Simulation summary

When orthorhombic La2TiO5 [Pnma] is calculated with r2SCAN0, the calculated band gap is 6.24 eV.
We ran PBE on rhombohedral BaLaSn2O6 [R32] (under an applied pressure of 6 GPa) and found that its calculated band gap is 0.00 eV.
We ran HSE06 on orthorhombic chromium vanadate [Cmcm] and found that its calculated band gap is 3.11 eV. Experiment gives it a band gap of 2.62 eV (orthorhombic CrVO4-type (phase III), powder, 300 K, optical absorption).
When a sheet of Bi3SbTe6 is calculated with HSE06@PBE, the calculated band gap is 1.30 eV.
We ran PBEsol on monoclinic IrCoCu4Al6 [P2/m] (under an applied pressure of 4 GPa) and found that its calculated band gap is 0.00 eV.
We ran HSE06@PBE on trigonal W3MoS3Se5 [P3m1] and found that its calculated band gap is 0.92 eV.
We ran LDA on trigonal K2BiAsSnS6 [P3] ((0001) plane strained biaxially by +3%, remaining dimensions unchanged) and found that its calculated band gap is 1.19 eV.
When hexagonal CuGe [P6/mmm] is calculated with AM05, the calculated band gap is 0.00 eV.
When a two-dimensional crystal of bismuth selenide (strained +3% along both in-plane axes) is calculated with HSE06, the calculated band gap is 1.16 eV.
We ran HSEsol on Na4SbNbAs4 [I222] and found that its calculated band gap is 1.69 eV.
We ran PBEsol on TiSiO4 [I41md] and found that its calculated band gap is 1.57 eV.
When trigonal Al3BN4 [P3m1] is calculated with HSE06@PBE, the calculated band gap is 5.96 eV.